DFT results

Formula	Space group	System	Theory	Remark	Result	observed
CsClF6	R-3	+0.8% biaxial strain in the (0001) plane	PBEsol	-	lowest zone-center optical phonon frequency (negative if imaginary) 35.10 1/cm; mean clamped-ion dielectric constant 2.400; long-wavelength index of refraction (isotropic average) 1.549; birefringence (ne − no) 0.025	-
cesium dichloroiodate (CsICl2)	P63/mmc, hexagonal	-	PBEsol	without LO-TO splitting	highest optical phonon frequency at Γ 281 1/cm	-
hexagonal close-packed elemental rubidium	-	-	WC	doubtful: it includes the strain energy of another functional's geometry	energy relative to bcc 1.46 meV per atom	-
Sn2CuNiCo	P3m1, trigonal	-	CHGNet 0.3.0 (machine-learned potential)	-	lowest zone-center optical phonon frequency (negative if imaginary) 62.28 1/cm	-
Zn3MgCd2S2Se4	P1, triclinic	-	PET-MAD-S 1.6+D3(BJ) (machine-learned potential)	-	bulk modulus B0 61 GPa	-
Al2InScN4	C2/m, monoclinic	-	PBEsol	-	G_VRH 145.1 GPa; E_VRH 357.7 GPa; Poisson's ratio νH in the Hill approximation 0.233; aggregate compressional wave velocity VP 8.661 km/s; shear sound speed (polycrystalline) 5.111 km/s	-
HfZrGe2O8	Cm	at 5 GPa	PBEsol	without LO-TO splitting	highest optical phonon frequency at Γ 803 1/cm	-
TiSiSb	P4/nmm, tetragonal	-	LDA	doubtful: it includes the strain energy of another functional's geometry	ΔHf -0.56 eV/atom	-
MoSi2-type Ti2Pd	I4/mmm	-	PET-MAD-S 1.6 (machine-learned potential)	without LO-TO splitting	highest optical phonon frequency at Γ 313 1/cm	-
In4Mo	Im-3m, cubic	-	PBEsol	-	bulk modulus B0 79 GPa	-
NbHf2CN	R3m, rhombohedral	-	PBEsol	without LO-TO splitting	highest optical phonon frequency at Γ 598 1/cm	-
ordered W0.5Mo0.5Ru	P4/mmm, tetragonal	-	SOGGA	without LO-TO splitting	highest optical phonon frequency at Γ 226 1/cm	-
In2P2S2Te5Se	P1	-	r²SCAN	-	effective mass of electrons 0.68 m_0	-
AlGa2P3	I-4m2, tetragonal	ε_biax = +1.5% in the (001) plane, all other strains zero	GFN1-xTB (tight binding)	-	strain energy per atom 4.677 meV per atom; mean biaxial stress (tension positive) 2.193 GPa	-
ordered HgSe0.5S0.5	Cmmm, orthorhombic	-	r²SCAN	-	max. Γ phonon freq. (computed cell) 264.1 1/cm; energy of mixing ΔE_mix (reference states: HgS and HgSe, both in space group P42/mnm) 2.160 meV per atom	-
Al2In2PSb3	R3m, rhombohedral	-	PBEsol	-	lowest zone-center optical phonon frequency (negative if imaginary) 27.86 1/cm; isotropic average of the lattice thermal conductivity tensor at 300 K 5.878 W m-1 K-1; 300 K lattice thermal conductivity (LTC) transverse to the c axis 7.199 W m-1 K-1; orientation-averaged phonon thermal conductivity at 300 K for isotopically pure material 5.905 W m-1 K-1	-
Ga2Ag2S3Se	C2, monoclinic	-	PBEsol	-	ΔHf -0.50 eV/atom	-
Ti3Si4C7	R3m, rhombohedral	(10-10) plane strained biaxially by +1%	r2SCAN+D3(BJ)	-	strain energy per atom 3.104 meV per atom; mean biaxial stress (tension positive) 4.321 GPa	-
CoCuGa2	I-4m2	-	r²SCAN	without LO-TO splitting	highest optical phonon frequency at Γ 237 1/cm	-
Zn6AuPd2	P-62m, hexagonal	-	rev-vdW-DF2	-	ΔHf -0.28 eV/atom	-
TaZrCo4Si4	Cmmm, orthorhombic	(001) plane strained biaxially by -1.6%	PET-MAD-S 1.6 (machine-learned potential)	-	V/N 12.7 Å³ per atom	-
ScMgSi2	P4/mmm, tetragonal	cell parameters taken from MgScGe2	HISS	-	near-Fermi-level density of states (DOS, window half-width ≈ 0.2 eV) 0.385 states/eV per atom	-
Ga3SeS	P2/m	-	r2SCAN+SOC	-	near-Fermi-level density of states (DOS, window half-width ≈ 0.2 eV) 0.247 states/eV per atom	-
Al4Cu5W	P4/mmm, tetragonal	-	PBEsol	-	bulk modulus B0 155 GPa	-
CaCo2Si2	I4/mmm	+3% uniaxial strain along [110]	LDA	-	near-Fermi-level density of states (DOS, window half-width ≈ 0.2 eV) 0.551 states/eV per atom; strain energy per atom 9.506 meV per atom; σ (uniaxial, tension positive) 6.665 GPa	-
cubic Ca3PCl3	-	-	r²SCAN	-	cell length a 5.688 Å; calculated density 2.324 g cm⁻³; average nearest-neighbor distance 2.844 Å	a = 5.683 Å (diffraction)
MnNi5	Cmmm	-	r²SCAN	-	longest Mn bond length in the first coordination shell 2.519 Å	-
AlGaCu	F-43m, cubic	-	r²SCAN	-	resistivity ρ at 300 K 4.8 μΩ cm	-
ordered Sn0.4Si0.1Ge0.5	Cm, monoclinic	-	PBEsol	-	ΔHf 0.05 eV/atom	-
NbGaSr2O6	Fm-3m, cubic	-	r²SCAN	without LO-TO splitting	highest optical phonon frequency at Γ 851 1/cm	-
caesium nitrate (CsNO3)	Pmmn, orthorhombic	-	SOGGA	-	lowest zone-center optical phonon frequency (negative if imaginary) 41.93 1/cm; mean clamped-ion dielectric constant 2.555; long-wavelength index of refraction (isotropic average) 1.598	CsNO3 (hexagonal, P31): refractive index 1.55
Sn2HfGeO8	Cmm2, orthorhombic	-	PET-OMat-S (machine-learned potential)	-	V/N 11.9 Å³ per atom	-